DFT-r2SCAN gives a neutral strontium-site vacancy (V(Sr)) in Sr2ZrRuO6 in I4/m, No. 87 (30-atom supercell) a N(E) within ~0.4 eV of E_F of 0.150 states/eV per atom, a spin polarization ratio near the Fermi energy of -98.65 %, a M_tot per cell of 8 Bohr magnetons and a highest spin magnetic moment among all atomic sites of 1.852 Bohr magnetons.

DFT-PBE gives chlorine at the sulfur position (Cl(S)) in thiospinel CuTi2S4 (6.25% Cl doping) a unit cell dimension a of 10.04 angstrom, a ⟨d⟩ from the doped site to its 4 NNs of 2.594 angstrom and a ΔV_atom/V_atom of 0.723 %.

optB88-vdW predicts that spinel MgRh2O4 (remark: doubtful: it includes the strain energy of another functional's geometry) has a heat of formation of -1.59 eV/atom.

DFT-PBEsol gives the (0 1 0) facet of In3PAsSb in Imm2, No. 44 (4.4 Å thick) an ionization potential (IP) of 4.81 eV.

revPBE+D3(BJ) gives ordered Si0.25Ge0.75O2 in C2, No. 5 (remark: doubtful: it includes the strain energy of another functional's geometry) a ΔH_mix relative to SiO2 (P41212) and GeO2 (P41212) of 5.640 meV/atom.

HSE06@PBE gives the (0 1 0) facet of Ga3PAs2 in Imm2, No. 44 (12.0 Å thick) an ionization potential (IP) of 5.37 eV.

DFT-PBEsol predicts that Ge5Si9 in R3m, No. 160 has a heat of formation of 0.01 eV/atom.

PW91 gives Li3LaAg4 in Im-3m, No. 229 a theoretical bandgap energy of 0.00 eV.

PW91 gives lanthanum at the zirconium position (La(Zr)) (site 1 of 2) in ordered Hf0.25Zr0.75O2 in P-4m2, No. 115 (8.33% La doping) (remark: doubtful) a M_tot per cell of 1 Bohr magnetons.

LAK gives a neutral boron-site vacancy (V(B)) in YB6 in Pm-3m, No. 221 (28-atom supercell) a N(E) within ~0.4 eV of E_F of 0.135 states/eV per atom.

mBJ predicts that S substituting for N (next to 2 Mg and 3 Ti) in MgTiN2 in Pnma (1 in 16) (remark: doubtful: the moment doesn't fit the electron count, so bands are partly filled on this k-mesh) has a M_tot per cell of 0.778 Bohr magnetons and a highest spin magnetic moment among all atomic sites of 0.213 Bohr magnetons.

DFT-PBE gives the neutral indium self-interstitial (In(i)) in ordered InP0.5As0.5 in P-4m2, No. 115 (relative to the pure elements, supercell of 32 atoms) a formation energy E_f of 2.74 eV.

DFT-HSE06 gives silicon at the germanium position (Si(Ge)) (site 2 of 2) in Ge3N4 in P31c, No. 159 (1 out of 12) a theoretical widest DOS gap near the Fermi level E_F of 3.893 eV and a theoretical HOMO-LUMO gap of 3.893 eV.

PET-MAD-S 1.6+D3(BJ) (machine-learned potential) gives zinc at the antimony position (Zn(Sb)) in trigonal SbI3 (1 out of 8) a substitution energy of -0.47 eV.

DFT-PBEsol predicts that ordered PbSe0.4Te0.6 in C2/m, No. 12 has a theoretical bandgap energy of 0.38 eV.

MACE-MPA-0 (machine-learned potential) predicts that YGaAl2O6 in R3 has a modulus of rigidity (Hill average) of 80.66 GPa, a VRH Young's modulus of 209.5 GPa, a max. Γ phonon freq. (computed cell) of 699.2 cm⁻¹, a ΔH_mix relative to GaAlO3 (R32) and YAlO3 (R32) of -3.347 meV/atom, an isotropic Poisson ratio (VRH) of 0.298 and an isotropic aggregate V_P of 7.520 km s⁻¹.

DFT (LDA) predicts that purple plague (AuAl2) in Fm-3m, No. 225 has a theoretical bandgap energy of 0.00 eV. In experiments on it, the band gap is 0 eV (a metal, no gap).

DFT-PBEsol gives the (0 0 1) facet of rocksalt RbCl in Fm-3m, No. 225 (16.3 Å thick) an EA of 1.26 eV. Experimentally, RbCl (Fm-3m) has an electron affinity of 0.5 eV (film, photoelectric yield with synchrotron radiation).

DFT-r2SCAN gives the (11-20) surface of AlBN2 in R3m (8.5 Å film) an ionization potential (IP) of 5.21 eV.

DFT (LDA) gives the (0 0 1) facet of Ti2N in I41/amd, No. 141 (6.5 Å thick) a γ_surf of 2.31 J/m^2.

DFT-r2SCAN gives TaHf2NbSi4 in Pmmm, No. 47 a unit cell dimension a of 3.696 angstrom, a b of 4.689 angstrom, a lattice constant c of 7.591 angstrom, a volumetric mass density of 9.380 g/cm^3, an average nearest-neighbor distance ⟨d_NN⟩ of 2.632 angstrom and a mean Ta–neighbor distance (4 nearest neighbors) of 2.612 angstrom.

DFT-PBE gives PtPd2Hg in C2/m, No. 12 a unit cell dimension a of 9.305 angstrom, a b of 2.908 angstrom, a lattice constant c of 5.009 angstrom, a volumetric mass density of 15.16 g/cm^3, an average nearest-neighbor distance ⟨d_NN⟩ of 2.814 angstrom and a lattice angle β of the conventional cell of 100.3 degrees.

DFT-PBE gives W2Cr2P3N in P3m1, No. 156 a net spin moment of 0.26 Bohr magnetons per atom.

DFT-PBEsol predicts that Ge3C in P63mc, No. 186 has a heat of formation of 0.56 eV/atom.